Al$_2$PSb (P3m1), lattice parameters set to Al$_2$AsSb values
functional: DFT-r2SCAN
lowest zone-center optical phonon frequency (negative if imaginary): 81.44 cm^-1

Sn$_3$Si$_3$C$_4$Ge$_2$ (P3m1), -1.5% strain applied along the [1-100] axis
functional: rev-vdW-DF2
calculated energy gap: 0.00 eV

beta-silver bismuth diselenide, +1.2% strain applied along the [11-20] axis
functional: DFT-PBEsol
volume per atom: 23.8 A^3/atom
expt.: unstrained AgBiSe2 (R-3m): volume = 24.77 Å³/atom (diffraction)

LaPdSn (P-62m)
functional: PET-OMat-S (machine-learned potential)
E$_{form}$: -0.94 eV/atom

wurtzite InAs (P63mc), +1.5% shear strain between [1-100] and [11-20]
functional: DFT-PBEsol
remark: without LO-TO splitting
ω$_{max}$(Γ): 218 cm^-1
expt.: InAs (P63mc): highest zone-centre phonon = 217.2 cm⁻¹ (nanostructure, 78 K, Raman scattering)

CdZn3Se2Te2 (P-4m2)
functional: Stillinger-Weber (force field)
G$_{VRH}$: 25.41 GPa
Hill Young's modulus E$_H$: 66.99 GPa
elastic constant C$_{11}$: 98.40 GPa
elastic constant C$_{12}$: 39.21 GPa
elastic constant C$_{13}$: 47.82 GPa
elastic constant C$_{33}$: 85.75 GPa

Fe$_2$Pt$_2$PdNi (Cm), under uniaxial strain of +3.6% in the [100] direction, other dimensions fixed
functional: PET-OMat-S (machine-learned potential)
E$_{strain}$: 4.410 meV/atom
uniaxial stress σ (positive in tension): 1.131 GPa

Fe$_2$Ni$_5$ (C2/m), (001) biaxial strain, ε = +4.5%
functional: DFT-PBE
calculated energy gap: 0.00 eV

SnCO$_4$ (Cc)
functional: DFT-PBE
lowest zone-center optical phonon frequency (negative if imaginary): 72.82 cm^-1
⟨ε$_∞$⟩: 3.451
directionally averaged long-wavelength refractive index: 1.858

Ti$_4$IrCo$_6$Ge$_6$ (Im-3m)
functional: DFT-PBE
largest local spin magnetic moment μ$_{spin}$: 0.000 μ_B

SiGe$_3$O$_8$ (C2), (010) biaxial strain, ε = -1.6%
functional: DFT-PBE
distance from Si to its farthest first-shell neighbor: 1.634 Å
perpendicular strain ε$_⊥$ along the (010) normal: 0.730 %

8H-carborundum
functional: DFT-PBEsol
cell parameter a: 3.079 Å
c-axis lattice parameter: 20.14 Å
theoretical density: 3.221 g/cm3
mean distance to the closest neighbouring atom: 1.886 Å
shortest center-to-vertex distance in the C coordination polyhedron: 1.885 Å
distance from C to its farthest first-shell neighbor: 1.893 Å
expt.: a = 3.079, c = 20.147 Å (8H1 (ccch stacking)); SiC (6H + 15R): density = 3.22 g/cm³ (ceramic, hot-pressed, Archimedes water immersion)

Mo$_3$CrN$_4$ (P-6m2), (0001) biaxial strain, ε = -0.8%
functional: DFT-PBEsol
cell parameter a: 2.767 Å
c-axis lattice parameter: 11.12 Å
theoretical density: 8.914 g/cm3
mean distance to the closest neighbouring atom: 2.090 Å
shortest center-to-vertex distance in the N coordination polyhedron: 2.026 Å
distance from N to its farthest first-shell neighbor: 2.186 Å

K$_2$BaGeO$_4$ (I-4)
functional: AM05
calculated energy gap: 2.94 eV

Nb$_2$CN (P4/mmm)
functional: DFT-PBE
volume per atom: 11.0 A^3/atom

HfZrNi$_6$ (P-6m2), (10-10) biaxial strain, ε = -1.5%
functional: DFT-PBEsol
c-axis lattice parameter: 4.178 Å
theoretical density: 10.51 g/cm3
mean distance to the closest neighbouring atom: 2.470 Å
shortest center-to-vertex distance in the Zr coordination polyhedron: 2.572 Å
distance from Zr to its farthest first-shell neighbor: 2.641 Å
perpendicular strain ε$_⊥$ along the (10-10) normal: 1.329 %